Computed values

In4SbP3 (P-43m); r2SCAN; calculated energy band gap: 0.34 eV
tetragonal ordered Hf₀.₇₅Ti₀.₂₅C (P4/mmm, #123), (110)-oriented surface, slab thickness = 4.5 Å; PBEsol; calculated energy band gap: 0.00 eV
monoclinic yttrium niobate (YNbO₄) (P2/c, #13), (010)-oriented surface, slab thickness = 10.8 Å; PBE0@PBE; calculated energy band gap: 5.94 eV; vs experimental value: bulk YNbO4 (C2/c): band gap 4.1 eV (powder, absorption edge and luminescence excitation)
W2Mo3S3Se7 (Cm), sheet, 2 layers; r2SCANh; calculated energy band gap: 1.73 eV
rhombohedral ordered In₀.₅Al₁.₅O₃ (R3, #146); PBE; calculated energy band gap: 3.75 eV
2H-aluminum nitride, (101̄0)-oriented surface, slab thickness = 13.6 Å; BLYP; calculated energy band gap: 2.88 eV; vs experimental value: bulk AlN (wurtzite, P63mc): band gap 6.28 eV (300 K)
MgTaNbO6 (P-421m), (100) surface, 9.5 Å film; HSE06; calculated energy band gap: 4.39 eV
hexagonal WO3 (P6/mmm); PBEsol; calculated energy band gap: 0.60 eV; vs experimental value: WO3 (hexagonal, P6/mmm): optical gap 3.17 eV (nanostructure, hydrothermal nanosheet film grown with 20% ethanol, UV-Vis Tauc plot)
tetragonal Ga₃NAs₂ (I4̄m2, #119), (100)-oriented surface, slab thickness = 3.8 Å; RPBE; calculated energy band gap: 0.35 eV
CsGaS2-mC16 (C2/c), (001) surface, 5.5 Å film; vdW-DF-cx; calculated energy band gap: 2.63 eV
cubic ordered Al₀.₇₅Ga₀.₂₅As (P4̄3m, #215); GW (G0W0 from PBE); calculated energy band gap: 1.70 eV; vs experimental value: Al0.75Ga0.25As (alloy, F-43m): band gap 2.0 eV (300 K, indirect, Schottky barrier photoresponse)
orthorhombic Pb₃SeTe₂ (Immm, #71); PBE; calculated energy band gap: 0.53 eV
monoclinic SnHfScKO₆ (Pm, #6); HSE06; calculated energy band gap: 4.11 eV
Al₄TeSeS₂, two-dimensional structure; RPBE; calculated energy band gap: 1.67 eV
tetragonal CuPt (P4mm, #99), (110)-oriented surface, slab thickness = 3.9 Å; PBE; calculated energy band gap: 0.00 eV
rhombohedral GaIn₄P₃Sb₂ (R3m, #160), (112̄0)-oriented surface, slab thickness = 8.5 Å; PBE; calculated energy band gap: 1.01 eV
rhombohedral InBiSe₂Te (R3m, #160), two-dimensional structure, layer count 2; HSE06; calculated energy band gap: 0.82 eV
cubic ordered Al₀.₂₅Ga₀.₇₅N (P4̄3m, #215); PBEsol+D3(BJ)-ATM; calculated energy band gap: 2.39 eV; vs experimental value: Al0.25Ga0.75N (alloy, P63mc): band gap 3.95 eV (film, 106 nm, 300 K, spectroscopic ellipsometry)
trigonal ordered Cd₀.₅Zn₀.₅Te (P3m1, #156), (112̄0)-oriented surface, slab thickness = 13.3 Å; PBE0@PBE; calculated energy band gap: 2.86 eV
ZrSi, (010) film, about 10 Å thick, with Pd for the outermost Zr; revPBE; calculated energy band gap: 0.00 eV
orthorhombic Sn₂ZrSr₃O₉ (Cmmm, #65); revPBE; calculated energy band gap: 2.78 eV
Sc2AlGaO6 (R3); HSEsol; calculated energy band gap: 6.08 eV
orthorhombic Mo₃W₃B₂P₂ (Amm2, #38); TPSS; calculated energy band gap: 0.00 eV
orthorhombic silicon phosphide (Cmc2₁, #36), two-dimensional structure, thickness 1 layer; PBEsol+D3; calculated energy band gap: 1.80 eV; vs experimental value: bulk SiP (Cmc21): band gap 1.71 eV